First-principles data

We ran PBE+D3(BJ) on ordered Hf₀.₅Ti₀.₅I₄ (space group P2) (-0.5% [100] uniaxial strain) (remark: doubtful) and found that its conduction-band effective mass is 2.18 m0.
We ran TPSS on YAg (space group Cmcm) and found that its electronic DOS in a window of about ±0.2 eV centered on the Fermi energy is 0.900 states/eV per atom and its average v_F is 3.299 10⁵ m/s.
We ran GGA-PBEsol on Si₂GeN₄ (space group P1) (uniaxially strained by +1% along [010], zero transverse strain) and found that its mean nearest-neighbour distance is 1.752 Å, its min. N–1NN distance is 1.710 Å and its longest N–X distance (X = first-shell neighbor) is 1.867 Å.
When GaN (space group P6₃/mmc) is calculated with GGA-PBEsol, the volume is 9.8 Å^3/atom. As measured, GaN (P63mc) has a volume of 11.52 Å³/atom (diffraction).
When CdTe (+1.2% biaxial strain parallel to (001)) is calculated with SCAN, the volume is 34.8 Å^3/atom. When unstrained CdTe (F-43m) is measured, the volume is 34.01 Å³/atom (diffraction).
We ran GGA-PBEsol on TaSiC₂ (space group P3m1) and found that its electronic DOS in a window of about ±0.4 eV centered on the Fermi energy is 0.317 states/eV per atom.
We ran EAM (force field) on NiAg (space group R-3m) and found that its arithmetic mean of the Voigt and Reuss shear moduli is 37.02 GPa, its VRH Young's modulus is 101.2 GPa, its stiffness matrix element C11 is 189.7 GPa, its stiffness matrix element C12 is 100.6 GPa, its stiffness matrix element C13 is 90.74 GPa and its stiffness matrix element C33 is 200.2 GPa.
When WMoCo6 (space group P-6m2) (+2% uniaxial strain along [0001]) is calculated with GGA-PBE, the calculated band gap is 0.00 eV.